Calculated properties

DFT-PBE run on LiZnPS4 [I-4, no. 82], under an applied pressure of 1 GPa finished: mean atomic volume = 21 Å3/atom [experimental value: LiZnPS4 (I-4) at ambient pressure: volume 20.96 Å³/atom (diffraction)]
optB88-vdW run on Ag, under an applied pressure of 2 GPa finished: mean atomic volume = 18 Å3/atom [experimental value: Ag (Fm-3m) at ambient pressure: volume 16.87 Å³/atom (diffraction)]
PET-OMAD-S (machine-learned potential) run on MgZr2N3Br [P4/mmm, no. 123] finished: mean atomic volume = 14 Å3/atom
GFN1-xTB (tight binding) run on GaN, (11-20) in-plane biaxial strain of +3% finished: mean atomic volume = 14 Å3/atom [experimental value: unstrained GaN (P63mc): volume 11.52 Å³/atom (diffraction)]
DFT-PBEsol run on Li2CaSiO4 [P3121, no. 152] finished: mean atomic volume = 11 Å3/atom [experimental value: Li2CaSiO4 (I-42m): volume 10.33 Å³/atom (diffraction)]
DFT (LDA) run on B2 CoFe [Pm-3m, no. 221] finished: mean atomic volume = 11 Å3/atom [experimental value: volume 11.66 Å³/atom (diffraction)]
DFT-PBE run on Ga6SbPTe4 [C2/m] finished: mean atomic volume = 24 Å3/atom
SevenNet-0 (machine-learned potential) run on Zr2NO [R-3m, no. 166] finished: mean atomic volume = 12 Å3/atom
PBE+D3(BJ) run on In3Ga4AlTe8 [P3m1, no. 156] finished: mean atomic volume = 32 Å3/atom
GFN1-xTB (tight binding) run on SiC [P-6m2] finished: mean atomic volume = 10 Å3/atom [experimental value: SiC (R3m): volume 10.36 Å³/atom (diffraction)]
MACE-MPA-0 (machine-learned potential) run on CsLiNb2S6 [R32, no. 155] finished: mean atomic volume = 22 Å3/atom
r²SCAN+D3(BJ) run on LaB6 [Pm-3m, no. 221], under an applied pressure of 10 GPa finished: mean atomic volume = 10 Å3/atom [experimental value: LaB6 (Pm-3m) at ambient pressure: volume 10.26 Å³/atom (diffraction)]
DFT-PBEsol run on LuTaO4 [Cmmm, no. 65] finished: mean atomic volume = 13 Å3/atom [experimental value: LuTaO4 (P2/c): volume 11.92 Å³/atom (diffraction)]
DFT-PBE run on Ta4Mn9Co3 [P-6m2, no. 187] finished: mean atomic volume = 13 Å3/atom
DFT-PBE run on RuNiGe2 [P21, no. 4], (010) in-plane biaxial strain of +1.5% finished: mean atomic volume = 14 Å3/atom
r²SCAN+rVV10 run on TlI [Cmcm] finished: mean atomic volume = 39 Å3/atom [experimental value: volume 38.86 Å³/atom (diffraction)]
r²SCAN+rVV10 run on D019 Ti3Ga [P63/mmc], +1.5% uniaxial strain along [11-20] finished: mean atomic volume = 16 Å3/atom [experimental value: unstrained Ti3Ga (P63/mmc): volume 16.54 Å³/atom (diffraction)]
DFT-PBE run on IrNi3Ge2Si2 [Pm], +3% biaxial strain in the (001) plane finished: mean atomic volume = 14 Å3/atom
PBE+D3(BJ) run on ZrCl4 [P2/c, no. 13], uniaxial strain ε = -3% along [010] finished: mean atomic volume = 27 Å3/atom [experimental value: unstrained ZrCl4 (P2/c): volume 27.82 Å³/atom (diffraction)]
DFT-PBEsol run on BaZrTe3 [P63/mmc, no. 194] finished: mean atomic volume = 33 Å3/atom
DFT-PBE run on BiMnO2S [P4mm, no. 99] finished: mean atomic volume = 16 Å3/atom
DFT-PBE run on SrSi2 [P4332, no. 212] finished: mean atomic volume = 24 Å3/atom [experimental value: volume 23.26 Å³/atom (diffraction)]
rev-vdW-DF2 run on Li5PS4Cl2 [Amm2, no. 38], uniaxial strain ε = -1.5% along [010] finished: mean atomic volume = 18 Å3/atom
SevenNet-0 (machine-learned potential) run on InGa2AlSb4 [R3m, no. 160] finished: mean atomic volume = 32 Å3/atom
BLYP run on Ag3CuNi2Sn2 [P-4m2, no. 115] (remark: doubtful: it relaxed to a cell whose proportions differ from the given one's by over 8%) finished: mean atomic volume = 18 Å3/atom
PET-OMat-S (machine-learned potential) run on InAlP2 [P3m1, no. 156] finished: mean atomic volume = 24 Å3/atom
rigid-ion Morse (force field) run on BaAl2SnO6 [P4/mmm, no. 123], under an applied pressure of 12 GPa finished: mean atomic volume = 10 Å3/atom
MACE-MPA-0 (machine-learned potential) run on InGaO3 [Cm, no. 8], (100) in-plane biaxial strain of +1.5% finished: mean atomic volume = 13 Å3/atom [experimental value: unstrained InGaO3 (P63/mmc): volume 11.42 Å³/atom (diffraction)]
DFT-PBE run on SmNi2Zn2 [P4/nmm, no. 129] finished: mean atomic volume = 17 Å3/atom
PBE+D3(BJ) run on ZrReS4 [P-6m2, no. 187] finished: mean atomic volume = 19 Å3/atom
PET-MAD-S 1.6 (machine-learned potential) run on Ag2MgHgAs2S6 [P1, no. 1], uniaxial strain ε = -1.5% along [100] finished: mean atomic volume = 22 Å3/atom
DFT-PBE run on PtPd [I41/amd, no. 141] finished: mean atomic volume = 15 Å3/atom